r2SCAN+U predicts that tetragonal Ga₂Mo₃O₁₂ (I4̄2d) has a density of 1.18 g/cm3.
HSE06 with spin-orbit coupling predicts that Cs3Ag3As2 (R-3m) has an Eg,dir − Eg (HSE06+SOC) of 0.17 eV and a decrease in the HSE06 bandgap on including SOC of 0.01 eV.
r2SCAN+rVV10 gives monoclinic AlNbIrTe₅ (P2₁/m) (remark: the magnetic order is undecided) a highest magnetic moment on any atom of 0.05 μ_B, a volume magnetization μ0M of 0.00 T, a magnitude of the spin polarization at the Fermi level of 4 % and a FM stabilisation energy against the most favourable competing order of 1 meV per magnetic atom.
DFT-r2SCAN predicts that tetragonal Li₂InAlGe₂ (P4̄m2) has a bulk elastic modulus of 56 GPa.
DFT-r2SCAN predicts that the (101) surface plane of triclinic Cs₁₀MoAs₁₄O₂S₂I₂ (P1) (remark: perhaps lowered by a distortion) has a surface formation energy of 0.14 J m⁻².
DFT-r2SCAN predicts that orthorhombic Hf₂Mn₄Zn₃C₃ (Cmcm) has a net spin moment of 0.00 μB per atom.
DFT-r2SCAN gives the (100) surface of HfSiO4 (I41/amd) an IP of 7.79 eV.
DFT-r2SCAN predicts that Sc2ReOs4IrB2 (P4/mbm) has a net spin moment of 0.00 μB per atom.
DFT-r2SCAN gives rock-salt MgS (Fm-3m) an atomic volume of 17.6 A^3/atom. In the lab, MgS (Fm-3m) shows a volume of 17.61 Å³/atom (diffraction).
r2SCANh gives orthorhombic CaHfSe₃ (Pnma) a calculated VBM–CBM gap of 1.86 eV.
DFT-r2SCAN gives tetragonal WRe₃ (P4₂/mmc) a net spin moment of 0.00 μB per atom.
r2SCAN+rVV10 predicts that triclinic Y₂NbS₅ (P1) (remark: the magnetic order is undecided) has a net spin moment of 0.01 μB per atom.
DFT-r2SCAN predicts that monoclinic ZrSnSiO₆ (C2/m) has a density of 5.47 g/cm3, a ΔE vs. competing phases of 41 meV per atom and an atomization energy per atom of 6.27 eV/atom.
the RPA on formation and cohesion (on r2SCAN's orbitals) gives rhombohedral La₂Pd₃Ge (R3̄m) a RPA formation energy of -0.76 eV/atom.
DFT-r2SCAN gives cubic MgFeRuSi (F4̄3m) an E_f of -0.14 eV/atom.
r2SCAN+U gives triclinic YNiO(BO₃) (P1) an E_f of -2.73 eV/atom.